Task: estimate the DFT-r2SCAN result for Sn<sub>2</sub>TiHfS<sub>8</sub> (space group C2/m) (under +3% shear between [100] and [010]).
Answer: strain energy E<sub>s</sub> 2.066 meV/atom and tangential stress 0.970 GPa

Task: estimate the LAK result for Mn2Sb (space group P4/nmm) (no spin).
Answer: electronic density of states near the Fermi level (within about 0.2 eV) 1.051 states/eV per atom

Q: What does DFT-r2SCAN give for ZrSiO<sub>4</sub> (space group Pmn2<sub>1</sub>)?
A: The ΔE<sub>f</sub> is -3.1 eV/atom.
Experimentally, ZrSiO4 (zircon, I41/amd) has a formation enthalpy of -2033.4 kJ/mol (298 K).

Task: estimate the GW (G0W0@PBE) result for paraguanajuatite (Bi<sub>2</sub>Se<sub>3</sub>).
Answer: calculated band gap 0.4 eV
In the lab, it shows a band gap of 0.28 eV (tetradymite type).

Q: What does DFT-PBEsol give for a freestanding sheet of SnO (uniaxial ΔL/L<sub>0</sub> = +0.8% along the in-plane direction orthogonal to a shortest lattice vector)?
A: The strain energy E<sub>s</sub> is -0.048 meV/atom and the 2D uniaxial stress σ (positive in tension) is -0.019 N/m.

Task: estimate the PET-OMat-S (machine-learned potential) result for Hg<sub>3</sub>Cd<sub>3</sub>MgTe<sub>7</sub> (space group R3m) ((0001) biaxial strain, ε = +2%).
Answer: volume 37 A^3/atom

Q: What does PET-OMat-S+D3(BJ) (machine-learned potential) give for PtHfSe<sub>4</sub> (space group P2/m)?
A: The Voigt–Reuss–Hill shear modulus is 19.18 GPa and the Hill-averaged Young's modulus is 49.13 GPa.

Q: What does MS2 give for FeNi (space group R-3m)?
A: The net magnetic moment μ is 1.7 μB per atom.
In experiments on FeNi (alloy, Fm-3m), the saturation moment per atom is 1.64 μB (magnetic induction).

Task: estimate the PET-MAD-S 1.6 (machine-learned potential) result for Zn2SSe (space group P-4m2).
Answer: ΔE<sub>f</sub> -0.9 eV/atom

Q: What does DFT-HSE06 give for chalcopyrite GaCuSe<sub>2</sub>?
A: The calculated band gap is 1.4 eV.
When GaCuSe2 (I-42d) is measured, the band gap is 1.68 eV (chalcopyrite).

Q: What does DFT-r2SCAN give for In<sub>3</sub>Te<sub>2</sub>S (space group P-3m1) ((0001) biaxial strain, ε = +0.75%)?
A: The ε<sub>⊥</sub> (normal to the (0001) plane) is -0.940 %.

Task: estimate the DFT-r2SCAN result for Ge3Hf3N8 (space group P-6) (-1% biaxial strain in the (0001) plane).
Answer: ε<sub>⊥</sub> (normal to the (0001) plane) 0.651 %

Task: estimate the DFT-PBE result for Si2GeO6 (space group C222) (-0.8% uniaxial strain along [100]).
Answer: effective mass of electrons 0.54 m₀

Q: What does DFT-PBEsol give for AlCo (space group R-3m) ((0001) biaxial strain, ε = -2%)?
A: The ε<sub>⊥</sub> (normal to the (0001) plane) is 1.064 %.

Task: estimate the DFT-PBEsol result for TiSiO<sub>4</sub> (space group P2) (+2.25% uniaxial deformation along [010]).
Answer: calculated band gap 4.0 eV

Task: estimate the GW (G0W0@PBE) result for SiGe (space group Pmma).
Answer: calculated lowest direct band-gap energy E<sub>dir</sub> 1.083 eV

Task: estimate the DFT-PBE result for Zn5Sn (space group R32).
Answer: crystallographic density D<sub>x</sub> 6.600 g cm⁻³, mean nearest-neighbor separation 2.675 Å, lattice constant a 4.605 Å, lattice constant c 18.32 Å and mean Zn-site bond distance (CN = 12) 3.030 Å

Task: estimate the DFT-PBE result for CrInO<sub>3</sub> (space group Pna2<sub>1</sub>) ((100) biaxial strain, ε = +2.4%).
Answer: harmonic average of the effective mass of holes over crystal directions 2.564 m₀, largest local spin magnetic moment μ<sub>spin</sub> 2.828 Bohr magnetons, strain energy E<sub>s</sub> 10.86 meV/atom and mean in-plane stress (negative in compression) 6.801 GPa
Experiment gives CrInO3 (Pnma) an ordered moment of 2.5 μB (for Cr, at 1.5 K, by neutron diffraction, on a polycrystal).

Q: What does r²SCAN+SOC give for R8 Sn (space group R-3) (remark: doubtful: it includes the strain energy of another functional's geometry)?
A: The E − E(diamond structure) is 109.8 meV/atom.

Task: estimate the MACE-MPA-0 (machine-learned potential) result for Cd<sub>3</sub>MgO<sub>4</sub> (space group P-43m).
Answer: volume 16 A^3/atom

Task: estimate the DFT-PBEsol result for In3As2Sb (space group I-4m2) (remark: without LO-TO splitting).
Answer: maximum zone-center phonon frequency (no LO-TO splitting) 203 1/cm

Q: What does DFT-PBEsol give for LaLuAl2O6 (space group R32)?
A: The calculated lowest direct band-gap energy E<sub>dir</sub> is 4.909 eV.

Q: What does DFT-PBEsol give for stannite-type SnFeCu<sub>2</sub>Se<sub>4</sub> (-1.5% uniaxial deformation along [110])?
A: The average Poisson strain is 0.535 %.

Task: estimate the PET-OMAD-S (machine-learned potential) result for SiSI2 (space group C2/m) (remark: doubtful: it includes the strain energy of another functional's geometry).
Answer: ΔE<sub>f</sub> -0.1 eV/atom

Q: What does DFT-PBE give for SiGe5N8 (space group Pm) (+2.4% uniaxial strain along [010]) (remark: doubtful)?
A: The harmonic average of the effective mass of holes over crystal directions is 1.335 m₀ and the strain energy E<sub>s</sub> is 7.758 meV/atom.

Q: What does DFT-PBE give for Ge<sub>2</sub>Sn<sub>2</sub>SeTe<sub>3</sub> (space group P4/mmm)?
A: The ΔE<sub>f</sub> is -0.2 eV/atom.

Q: What does DFT-PBEsol give for OsSb2 (space group Pnnm) (-2% uniaxial strain along [100])?
A: The lowest zone-center optical phonon frequency (negative if imaginary) is 94.54 1/cm.

Task: estimate the HSE06@PBE result for cubic double perovskite GaSr<sub>2</sub>SbO<sub>6</sub> (ε<sub>biax</sub> = +2% in the (110) plane, all other strains zero).
Answer: calculated lowest direct band-gap energy E<sub>dir</sub> 2.273 eV

Task: estimate the DFT-r2SCAN result for a freestanding sheet of GeTe.
Answer: harmonic average of the effective mass of holes over crystal directions 0.161 m₀

Q: What does revPBE+D3(BJ) give for CuInO2 (space group P4mm)?
A: The electronic density of states near the Fermi level (within about 0.2 eV) is 0.306 states/eV per atom and the Fermi-surface average of v<sub>F</sub> is 5.465 10⁵ m/s.

Q: What does MACE-MPA-0 (machine-learned potential) give for MoRu (space group P-6m2) (-1.2% biaxial strain in the (0001) plane)?
A: The lowest zone-center optical phonon frequency (negative if imaginary) is 104.2 1/cm.

Task: estimate the GFN1-xTB (tight binding) result for In<sub>7</sub>P<sub>4</sub>As<sub>3</sub> (space group Cm) ((001) biaxial strain, ε = -1.2%).
Answer: volume 27 A^3/atom